DFT results

DFT-PBEsol gives rocksalt YN [Fm-3m, No. 225] a shear modulus (Hill average) of 128.4 GPa, a Young's modulus (Hill average) of 308.1 GPa, an elastic constant C11 of 347.7 GPa, an elastic constant C12 of 82.62 GPa, an elastic constant C44 of 125.7 GPa and a Poisson's ratio (Hill average) of 0.200. DFT-PBEsol predicts that LiBSnO4 [I-4, No. 82] has a shear modulus (Hill average) of 40.55 GPa, a Young's modulus (Hill average) of 104.4 GPa, an elastic constant C11 of 147.8 GPa, an elastic constant C12 of 48.07 GPa and an elastic constant C13 of 61.75 GPa. PET-OMAD-S (machine-learned potential) predicts that HfZrN2 [R-3m, No. 166] (fixed ZrTiN2 cell) has a shear modulus (Hill average) of 188.9 GPa, a Young's modulus (Hill average) of 486.6 GPa, an elastic constant C11 of 621.4 GPa, an elastic constant C12 of 224.1 GPa, an elastic constant C13 of 307.6 GPa and an elastic constant C33 of 527.9 GPa. DFT (LDA) predicts that zincblende AlN has a shear modulus (Hill average) of 123.8 GPa, a Young's modulus (Hill average) of 310.6 GPa, an elastic constant C11 of 300.4 GPa, an elastic constant C12 of 166.6 GPa and an elastic constant C44 of 186.7 GPa. As measured, AlN (P63mc) has a shear modulus of 131 GPa. As measured, AlN (hexagonal, P63mc) has a Young's modulus of 345 GPa. DFT-PBEsol predicts that rocksalt RbF (at a pressure of 1 GPa) has a shear modulus (Hill average) of 15.27 GPa, a Young's modulus (Hill average) of 39.89 GPa, an elastic constant C11 of 71.76 GPa, an elastic constant C12 of 15.48 GPa and an elastic constant C44 of 9.89 GPa. Experimentally, RbF (Fm-3m) at ambient pressure has a C11 of 55.3 GPa (295 K). Experimentally, RbF (NaCl structure, Fm-3m) at ambient pressure has a Young's modulus of 33.35 GPa (polycrystal, 298 K, Voigt-Reuss-Hill average of single-crystal constants, from single-crystal elastic constants). Experimentally, RbF (rock salt, Fm-3m) at ambient pressure has a C12 of 12.5 GPa (single crystal) and a C44 of 9.1 GPa (single crystal). Experimentally, RbF (rocksalt, Fm-3m) at ambient pressure has a shear modulus of 13 GPa. DFT-PBEsol predicts that delafossite InAgO2 (+0.5% (0001) biaxial strain) has a shear modulus (Hill average) of 31.59 GPa, a Young's modulus (Hill average) of 87.23 GPa, an elastic constant C11 of 168.6 GPa, an elastic constant C12 of 71.06 GPa and an elastic constant C13 of 88.73 GPa. PET-OMAD-S (machine-learned potential) gives GaInScN3 [P3m1, No. 156] a shear modulus (Hill average) of 93.31 GPa, a Young's modulus (Hill average) of 241.3 GPa, an elastic constant C11 of 342.4 GPa, an elastic constant C12 of 149.9 GPa, an elastic constant C13 of 97.65 GPa and an elastic constant C33 of 372.4 GPa. PET-OMAD-S (machine-learned potential) gives SnSiO4 [I4_1/amd, No. 141] a shear modulus (Hill average) of 90.75 GPa, a Young's modulus (Hill average) of 236.8 GPa, an elastic constant C11 of 364.2 GPa, an elastic constant C12 of 60.63 GPa, an elastic constant C13 of 142.6 GPa and an elastic constant C33 of 430.6 GPa. DFT-PBEsol gives zincblende InSb a shear modulus (Hill average) of 20.67 GPa, a Young's modulus (Hill average) of 53.39 GPa, an elastic constant C11 of 61.06 GPa, an elastic constant C12 of 33.42 GPa, an elastic constant C44 of 27.09 GPa and a Poisson's ratio (Hill average) of 0.291. In the lab, it shows a shear modulus of 22.1 GPa (isotropic average of measured elastic constants), a Young's modulus of 61.9 GPa (zincblende, isotropic polycrystal average), a C11 of 67.2 GPa (single crystal, 298 K, adiabatic), a C12 of 36.7 GPa (ZnS type, single crystal, adiabatic), a C44 of 30.2 GPa (ZnS type, single crystal, adiabatic) and a Poisson's ratio of 0.298 (isotropic average of measured elastic constants). DFT-PBE predicts that MgKH3 [Pm-3m, No. 221] has a shear modulus (Hill average) of 31.69 GPa, a Young's modulus (Hill average) of 73.13 GPa, an elastic constant C11 of 67.20 GPa, an elastic constant C12 of 19.20 GPa and an elastic constant C44 of 38.17 GPa. DFT-PBEsol gives rock-salt BaS [Fm-3m] a shear modulus (Hill average) of 26.42 GPa, a Young's modulus (Hill average) of 66.56 GPa, an elastic constant C11 of 104.9 GPa, an elastic constant C12 of 16.88 GPa and an elastic constant C44 of 18.53 GPa. PET-OMAD-S (machine-learned potential) gives CsRb3Br4 [Pm-3m] a shear modulus (Hill average) of 6.62 GPa, a Young's modulus (Hill average) of 17.14 GPa, a highest zone-centre vibration of the computed cell of 97.89 cm⁻¹, an energy of mixing from RbBr and CsBr in the Fm-3m structure of 7.260 meV/atom, a Poisson's ratio (Hill average) of 0.294 and a longitudinal speed of sound in a polycrystal of 2.542 km/s.